[PBEsol] In3GaP2As2 in Cm, +3% biaxial strain in the (001) plane: strain energy = 13.63 meV atom⁻¹, direction-averaged in-plane stress σ_ip (positive for tension) = 2.917 GPa
[PBEsol] CuAu-I ordered GaInAs2 in P-4m2: V/N = 25.4 A^3/atom
[r2SCAN] Na2MnRhF7 in Imma: largest on-site spin moment = 4.560 Bohr magnetons
[RPBE] Pt3Au2CuSn6 in P-3m1 (remark: doubtful: it includes the strain energy of another functional's geometry): E_f = -0.32 eV per atom
[PBE] MnCoC2O6 in R-3: a-axis lattice constant = 4.744 Å, c = 15.40 Å, theoretical density = 3.881 g/cc, nearest-neighbor distance averaged over all atoms = 1.472 Å, smallest first-neighbour distance of oxygen = 1.300 Å, d_max from O to its first coordination shell = 1.300 Å
[LDA] wurtzite InSb, sheared by +1.5% between the [1-100] and [11-20] axes: calculated energy gap = 0.00 eV; vs observed: unstrained InSb (ZnS type, F-43m): band gap = 0.17 eV (298 K)
[PET-OMat-S (machine-learned potential)] Nb3Rh in Pm-3n: V/N = 17.3 A^3/atom; vs observed: volume = 16.73 Å³/atom (diffraction)
[r2SCAN] Ti3TaNb4Ru8 in P4mm, (100) plane strained biaxially by +0.5%: c = 26.25 Å, theoretical density = 10.15 g/cc, nearest-neighbor distance averaged over all atoms = 2.677 Å, smallest first-neighbour distance of niobium = 2.703 Å, d_max from Nb to its first coordination shell = 3.420 Å, strain component in the direction normal to (100) = -0.379 %
[PET-MAD-S 1.6 (machine-learned potential)] hcp Cu in P63/mmc: single-crystal elastic constant C44 = 38.26 GPa
[GFN1-xTB (tight binding)] hexagonal graphite (C), sheared by +1.12% between the [1-100] and [11-20] axes (remark: without LO-TO splitting): highest optical phonon frequency at Γ = 1509 cm⁻¹; vs observed: unstrained C (graphite, P63/mmc): highest zone-centre phonon = 1588 cm⁻¹ (E2u intralayer mode, IR active, infrared reflectance)
[r2SCAN] TiMoN2 in P-6m2, +1.5% uniaxial strain parallel to [0001]: mean density of states in a window of roughly ±0.2 eV centred on E_F = 0.443 states/eV per atom
[EAM (force field)] FeCoCu in P3m1: lowest optical-branch frequency at the BZ center (negative for an imaginary mode) = 88.34 cm⁻¹
[PET-OMAD-S (machine-learned potential)] Nb, pressurized to 8 GPa: V/N = 16.7 A^3/atom; vs observed: Nb (Im-3m) at ambient pressure: volume = 17.98 Å³/atom (diffraction)
[optB86b-vdW] HfNb2VO8 in Cmmm (remark: doubtful: it includes the strain energy of another functional's geometry): E_f = -2.89 eV per atom
[PBE0@PBE] CsSrCl3 in Cm, -0.75% uniaxial strain parallel to [100]: calculated direct gap E_g,dir = 7.351 eV
[PET-MAD-S 1.6 (machine-learned potential)] B5N2Sb3 in Imm2: V/N = 12.6 A^3/atom
[LDA] AlGaO3 in R3c, (0001) plane strained biaxially by +2.4%: lowest optical-branch frequency at the BZ center (negative for an imaginary mode) = 190.2 cm⁻¹, ⟨ε_∞⟩ = 3.827, mean long-wavelength refractive index = 1.956, optical birefringence (extraordinary minus ordinary) = -0.054
[AM05] Fe2Co3Pt3 in P-4m2, +1.6% biaxial strain in the (001) plane, other dimensions held: total magnetic moment per atom = 1.51 μ_B/atom
[HSE06@PBE] WMoO6 in P4cc, (001) plane strained biaxially by -2.4%: calculated energy gap = 2.63 eV
[HSE06] Ba2ZrTiO6 in P4/mmm, +0.8% uniaxial strain parallel to [001]: calculated direct gap E_g,dir = 3.717 eV
[PBE+U] TiIn3O6 in R3: total magnetic moment per atom = 0.06 μ_B/atom
[PBE] Cu3Ge in P-6m2: V/N = 13.5 A^3/atom
[rVV10] CrNbS4 in P-6m2, pressurized to 2 GPa (remark: doubtful): a-axis lattice constant = 3.220 Å, c = 11.83 Å, theoretical density = 4.269 g/cc, nearest-neighbor distance averaged over all atoms = 2.408 Å, smallest first-neighbour distance of niobium = 2.467 Å, d_max from Nb to its first coordination shell = 2.467 Å
[HSE06@PBE] Li2SnWO6 in R3: calculated direct gap E_g,dir = 4.772 eV